{"formula": "Zn₂MoO₄(SeO₃)", "sg": "P2₁, #4", "xc": "r2SCAN0", "volume [Å³/atom]": 13.7, "experiment": "volume = 13.87 Å³/atom (293 K, diffraction)"}